| Crystal | Space group | Functional | Remark | Result | observed |
|---|---|---|---|---|---|
| bertrandite (Be$_4$Si$_2$O$_7$(OH)$_2$) | - | PBEsol, Reuss's bound, as under hydrostatic pressure | - | B$_0$ 64 GPa | bulk modulus 70 GPa (bertrandite, single crystal, isothermal, static compression) |
| PtHg | P4/mmm | SCAN | - | a-axis lattice constant 2.958 Å; length of lattice vector c 3.946 Å | a = 2.971, c = 3.825 Å (diffraction) |
| C15 GdFe2 | Fd-3m | revPBE | - | formation energy from the elements -0.07 eV per atom | formation enthalpy -35 kJ/mol (at 298 K, by solution calorimetry) |
| cubic Sc$_2$O$_3$ | Ia-3 | LDA | - | a-axis lattice constant 9.695 Å | a = 9.846 Å |
| monoclinic MgWO$_4$ | - | HSE06 | - | calculated band gap E$_g$ 4.95 eV | band gap 4.95 eV (77 K, excitation threshold of thermally stimulated luminescence) |
| Ba3Er2P4S16 | Pbcn | rev-vdW-DF2 | - | atomic volume 24.4 Å³ per atom | volume 24.56 Å³/atom (293 K, diffraction) |
| Mg$_7$Si$_4$O$_{14}$(OH)$_2$ | C2 | r2SCAN | - | formation energy from the elements -2.84 eV per atom | - |
| Heusler Cu$_2$NiSn | - | r2SCAN | - | atomic volume 13.5 Å³ per atom | volume 13.26 Å³/atom (diffraction) |
| ZnTe | F-43m | BLYP | - | ε$_s$ 13.8 | static permittivity 9.86 (zincblende, infrared lattice spectra) |
| CrBr3 | R-3 | RPBE | it relaxed far from the starting structure | atomic volume 36.4 Å³ per atom | volume 25.74 Å³/atom (diffraction) |
| cubic Laves phase GdPt$_2$ | - | PBE | - | a-axis lattice constant 7.726 Å | a = 7.637 Å (MgCu2 type) |
| tetragonal LaC$_2$ | I4/mmm | PBE | - | a-axis lattice constant 3.951 Å; length of lattice vector c 6.576 Å | a = 3.92, c = 6.56 Å (CaC2 type, tetragonal) |
| BeAl$_2$O$_4$ | Pnma | B3LYP | - | atomic volume 8.2 Å³ per atom | volume 8.14 Å³/atom (diffraction) |
| chalcopyrite CdGeP$_2$ | - | vdW-DF3-opt2 | - | calculated band gap E$_g$ 0.65 eV | band gap 1.72 eV (chalcopyrite, 300 K, direct, undoped) |
| CdI2-type GeI2 | P-3m1 | PBE | - | atomic volume 41.5 Å³ per atom | GeI2 (P-6m2): volume 32.94 Å³/atom (diffraction) |
| half-Heusler ZrCoSb | - | optB88-vdW | - | longitudinal wave velocity v$_l$ 5.47 km/s; v$_T$ 3.09 km/s; T$_{Debye}$ 383 K | longitudinal speed of sound 5.488 km/s (half-Heusler, ceramic), transverse speed of sound 3.144 km/s (half-Heusler, ceramic), Debye temperature 392 K (polycrystal, from elastic constants, from speeds of sound) |
| lacunar spinel AlV$_4$S$_8$ | F-43m | LAK | - | formation energy from the elements -1.21 eV per atom | - |
| LiCa$_3$OsO$_6$ | R-3c | r2SCAN | - | longitudinal wave velocity v$_l$ 6.14 km/s; v$_T$ 3.46 km/s; T$_{Debye}$ 499 K | - |
| Heusler Fe$_2$VSn | - | AM05 | - | a-axis lattice constant 5.915 Å | a = 5.959 Å (diffraction) |
| Cs$_5$P$_5$Se$_{12}$ | P-4 | revPBE | - | formation energy from the elements -0.60 eV per atom | - |
| hexagonal CrH | - | optB86b-vdW | - | second-order elastic constant C$_{33}$ 481 GPa; second-order elastic constant C$_{44}$ 194 GPa; second-order elastic constant C$_{66}$ 135 GPa | - |
| CaTiSiO5 | C2/c | PBEsol | - | a-axis lattice constant 6.564 Å; lattice constant b 8.675 Å; length of lattice vector c 7.035 Å; lattice angle β 113.86 deg | - |
| low-BaSi$_2$O$_5$ | - | RPBE | - | a-axis lattice constant 13.849 Å; lattice constant b 7.883 Å; length of lattice vector c 4.784 Å | a = 13.53, b = 7.69, c = 4.63 Å (diffraction, on the paper's own axes) |
| perovskite RbMnF3 | Pm-3m | BLYP | - | atomic volume 16.4 Å³ per atom | - |
| kotoite-type Mg$_3$(BO$_3$)$_2$ | - | LDA | - | formation energy from the elements -2.97 eV per atom | - |
| Sr$_3$Cr$_2$O$_8$ | R-3m | B3LYP | - | net spin moment 0.15 μB/atom | Sr3Cr2O8 (monoclinic, orbitally ordered, C2/c): saturation moment per atom 0.1515 μB (single crystal, in a saturating field, 1.5 K, pulsed high-field magnetisation) |
| B$_2$S$_3$-I | - | vdW-DF3-opt2 | - | atomic volume 19.1 Å³ per atom | volume 20.04 Å³/atom (diffraction) |
| YAG (Y$_3$Al$_5$O$_{12}$) | - | revTPSS | - | formation energy from the elements -3.34 eV per atom | formation enthalpy -7177 kJ/mol (298 K, calorimetry) |
| zircon-type LuVO4 | I41/amd | PBE | - | atomic volume 13.1 Å³ per atom | volume 12.80 Å³/atom (298 K, diffraction) |
| MgZn2-type ScFe$_2$ | - | AM05 | - | formation energy from the elements -0.23 eV per atom | - |
| Pb$_7$Bi$_4$Se$_{13}$ | C2/m | RPBE | it relaxed far from the starting structure | a-axis lattice constant 14.601 Å; lattice constant b 4.340 Å; length of lattice vector c 24.904 Å; lattice angle β 97.07 deg | a = 13.991, b = 4.262, c = 23.432 Å (300 K, on the paper's own axes) |
| type-I clathrate K$_4$Si$_{23}$ | - | vdW-DF3-opt2 | - | atomic volume 20.2 Å³ per atom | volume 20.24 Å³/atom (diffraction) |